Calculated properties

crystal & space group & system & observed & functional & remark & result \\
\hline
Ag2Cu2SeTe & P4mm & - & - & r2SCAN+rVV10 & - & formation energy per atom -0.05 eV per atom \\
hcp Ti & - & under biaxial strain of -1.6% in the (10-10) plane & unstrained Ti (P63/mmc): volume 17.66 Å³/atom (diffraction) & PET-MAD-S 1.6 (machine-learned potential) & - & V/N 17.2 Å^3/atom \\
ordered In0.5Ga0.5AlO3 & R32 & R32 site ordering, fraction of unlike pairs = 100% & - & SevenNet-0 (machine-learned potential) & - & bulk modulus 197 GPa \\
NiFeB2 & Pmc2_1 & +1.6% [010] uniaxial strain & - & PET-OMat-S (machine-learned potential) & - & V/N 8.0 Å^3/atom \\
wurtzite ZnSe & P63mc & +3% biaxial strain in the (0001) plane & unstrained ZnSe (wurtzite, P63mc): band gap 2.8 eV (0 K, direct) & PBE0@PBE & - & calculated band gap 2.67 eV \\
TlSbS2 & R-3m & - & TlSbS2 (P-1): smallest direct gap 1.69 eV (300 K, reflectivity) & AM05 & - & calculated lowest direct band-gap energy E_dir 0.151 eV \\
MgSnGe2N4 & Cm & - & - & r²SCAN & - & mass density 5.318 g/cm³; average nearest-neighbor distance 1.909 angstrom; cell parameter a 8.958 angstrom; lattice constant b 5.598 angstrom; c 5.120 angstrom; β (conventional cell) 123.1 deg \\
In3GaAl2N6 & Cm & - & - & HSE06@PBE & - & calculated band gap 1.85 eV \\
ordered RbCl0.5Br0.5 & P4mm & - & - & LDA & - & conduction-band effective mass 0.32 m_0 \\
NiO & Fm-3m & +1.6% biaxial strain in the (110) plane & unstrained NiO (Fm-3m): band gap 3.6 eV & GGA-PBEsol & not the ground state & calculated band gap 0.00 eV \\
Nb3WSe7Te & P3m1 & - & - & PBE+D3(BJ) & - & formation energy per atom -0.70 eV per atom \\
Si2CGe & Cm & (010) in-plane biaxial strain of +2%, no out-of-plane cell relaxation & - & rSCAN & - & calculated band gap 0.00 eV \\
C11b CuHf2 & - & under biaxial strain of +0.8% in the (001) plane & - & SevenNet-l3i5 (machine-learned potential) & - & strain energy Es 0.900 meV atom⁻¹; average in-plane stress (σxx + σyy)/2 (tensile > 0) 0.958 GPa \\
Al2PAs & P3m1 & +1.2% biaxial strain in the (0001) plane & - & GW (G₀W₀@LDA) & - & calculated band gap 2.14 eV \\
ordered MgS0.5Se0.5 & P3m1 & - & - & PBEsol0 & - & calculated band gap 4.42 eV \\
MoW2O9 & Cmmm & - & - & GGA-PBE & doubtful: it includes the strain energy of another functional's geometry & formation energy per atom -2.02 eV per atom \\
PdNiGe2 & Pmn21 & - & - & GGA-PBEsol & - & V/N 15.0 Å^3/atom \\
Ca2SbTaO6 & P4/mmm & - & - & MACE-MPA-0 (machine-learned potential) & - & min. optical phonon freq. at Γ (imag. as negative) -173.3 cm^-1 \\
wurtzite GaN & P6_3mc & under biaxial strain of +0.75% in the (0001) plane & - & Tersoff (force field) & - & strain energy Es 1.670 meV atom⁻¹; average in-plane stress (σxx + σyy)/2 (tensile > 0) 3.108 GPa \\
LuLaO2S & P3m1 & under biaxial strain of -0.75% in the (0001) plane & - & GGA-PBE & - & strain energy Es 1.124 meV atom⁻¹; average in-plane stress (σxx + σyy)/2 (tensile > 0) -1.037 GPa \\
SnWO5 & Pmc21 & -2% uniaxial strain along [001] & - & GGA-PBEsol & - & static dielectric constant κ 8.9 \\
ZrSrO3 & Amm2 & - & ZrSrO3 (Pnma): volume 13.79 Å³/atom (diffraction) & rigid-ion Morse (force field) & doubtful & V/N 14.4 Å^3/atom \\
ordered Hg0.5Zn0.5Se & P6_3mc & - & - & PBE+D3(BJ) & - & calculated band gap 0.00 eV \\
PdBa4O6 & R-3c & under biaxial strain of +0.8% in the (10-10) plane & - & r²SCAN & - & c 12.81 angstrom; mass density 6.452 g/cm³; average nearest-neighbor distance 2.314 angstrom; min. Ba–1NN distance 2.623 angstrom; longest Ba bond length in the first coordination shell 2.924 angstrom; (10-10) out-of-plane strain -0.660 % \\